DFT results

## ordered Cd0.75Hg0.25S (space group P-43m)
PET-OMAD-S (machine-learned potential) results
isotropic shear modulus μ (Hill approximation): 16.33 GPa
Hill-averaged Young's modulus: 44.89 GPa
maximum zone-centre phonon frequency ω_max of the modelled cell: 278.1 cm-1
formation energy referenced to the F-43m phases of HgS and CdS: 2.110 meV per atom
Poisson's ratio (Voigt–Reuss–Hill average): 0.375
isotropic aggregate VP: 3.829 km/s

## TaMo2 (space group I4/mmm)
PET-OMAD-S (machine-learned potential) results
isotropic shear modulus μ (Hill approximation): 83.68 GPa
Hill-averaged Young's modulus: 224.4 GPa
stiffness matrix element C11: 388.1 GPa
stiffness matrix element C12: 158.6 GPa
stiffness matrix element C13: 162.4 GPa
stiffness matrix element C33: 369.8 GPa

## ZnIn2 (space group Fm-3m)
PET-OMat-S (machine-learned potential) results
isotropic shear modulus μ (Hill approximation): 6.10 GPa
Hill-averaged Young's modulus: 17.33 GPa
stiffness matrix element C11: 47.51 GPa
stiffness matrix element C12: 31.04 GPa
stiffness matrix element C44: 4.98 GPa
Poisson's ratio (Voigt–Reuss–Hill average): 0.421

## zinc-blende BP, uniaxial strain ∥ [111]: -3%
GGA-PBEsol results
isotropic shear modulus μ (Hill approximation): 169.1 GPa
Hill-averaged Young's modulus: 388.8 GPa
E(ε) − E(0): 14.65 meV per atom
uniaxial stress σ (positive in tension): -13.15 GPa
Poisson's ratio (Voigt–Reuss–Hill average): 0.149
experimental value: unstrained BP (F-43m): shear modulus 136 GPa, Young's modulus 362 GPa (polycrystal, nanoindentation), Poisson's ratio 0.19

## Sc2NiPd (space group Fm-3m)
PET-OMAD-S (machine-learned potential) results
isotropic shear modulus μ (Hill approximation): 39.92 GPa
Hill-averaged Young's modulus: 107.0 GPa
maximum zone-centre phonon frequency ω_max of the modelled cell: 254.6 cm-1
formation energy referenced to the Pm-3m phases of ScNi and ScPd: 17.21 meV per atom
Poisson's ratio (Voigt–Reuss–Hill average): 0.341
isotropic aggregate VP: 5.059 km/s

## zinc-blende BeS (space group F-43m), -0.5% uniaxial strain along [110]
GGA-PBEsol results
isotropic shear modulus μ (Hill approximation): 66.50 GPa
Hill-averaged Young's modulus: 162.9 GPa
E(ε) − E(0): 0.237 meV per atom
uniaxial stress σ (positive in tension): -0.863 GPa
Poisson's ratio (Voigt–Reuss–Hill average): 0.225

## LiRhIn2 (space group Fm-3m)
PET-OMAD-S (machine-learned potential) results
isotropic shear modulus μ (Hill approximation): 37.94 GPa
Hill-averaged Young's modulus: 100.8 GPa
stiffness matrix element C11: 118.5 GPa
stiffness matrix element C12: 87.44 GPa
stiffness matrix element C44: 67.98 GPa
Poisson's ratio (Voigt–Reuss–Hill average): 0.328

## CaO
GGA-PBE results
isotropic shear modulus μ (Hill approximation): 75.50 GPa
Hill-averaged Young's modulus: 182.9 GPa
stiffness matrix element C11: 204.1 GPa
stiffness matrix element C12: 56.41 GPa
stiffness matrix element C44: 76.63 GPa
maximum zone-centre phonon frequency ω_max of the modelled cell: 382.0 cm-1
experimental value: shear modulus 80.59 GPa (300 K), Young's modulus 200 GPa (ceramic), C11 224 GPa (lime, single crystal, 298 K), C12 59 GPa (NaCl type, single crystal, 298 K), C44 80.6 GPa (lime, single crystal, 298 K)

## Nb3Mo (space group Fm-3m)
PET-OMAD-S (machine-learned potential) results
isotropic shear modulus μ (Hill approximation): 36.65 GPa
Hill-averaged Young's modulus: 102.7 GPa
maximum zone-centre phonon frequency ω_max of the modelled cell: 239.4 cm-1
ΔE_mix vs. Im-3m Mo and Im-3m Nb: -51.19 meV per atom
Poisson's ratio (Voigt–Reuss–Hill average): 0.400
isotropic aggregate VP: 4.891 km/s

## Zr2NbB6 (space group R-3m)
PET-OMAD-S (machine-learned potential) results
isotropic shear modulus μ (Hill approximation): 199.5 GPa
Hill-averaged Young's modulus: 461.2 GPa
maximum zone-centre phonon frequency ω_max of the modelled cell: 754.7 cm-1
formation energy referenced to the P6/mmm phases of ZrB2 and NbB2: -12.24 meV per atom
Poisson's ratio (Voigt–Reuss–Hill average): 0.156
isotropic aggregate VP: 8.697 km/s

## beta-MgPd3 (space group Pm-3m)
PET-OMAD-S (machine-learned potential) results
isotropic shear modulus μ (Hill approximation): 43.56 GPa
Hill-averaged Young's modulus: 119.0 GPa
stiffness matrix element C11: 170.5 GPa
stiffness matrix element C12: 136.0 GPa
stiffness matrix element C44: 79.48 GPa
Poisson's ratio (Voigt–Reuss–Hill average): 0.366

## Ti2VB6 (space group R-3m)
PET-OMAD-S (machine-learned potential) results
isotropic shear modulus μ (Hill approximation): 246.0 GPa
Hill-averaged Young's modulus: 554.9 GPa
maximum zone-centre phonon frequency ω_max of the modelled cell: 930.3 cm-1
formation energy referenced to the P6/mmm phases of TiB2 and VB2: -0.083 meV per atom
Poisson's ratio (Voigt–Reuss–Hill average): 0.128
isotropic aggregate VP: 10.95 km/s